Formula  Symmetry  Functional  Calculated VBM–CBM gap [eV]  observed
BaSbSe2I  P212121, orthorhombic  DD-r2SCANH with spin-orbit coupling  2.20  -
BiSCl  Pnma  HSE  2.74  band gap 1.89 eV (experimental value quoted from Springer Materials)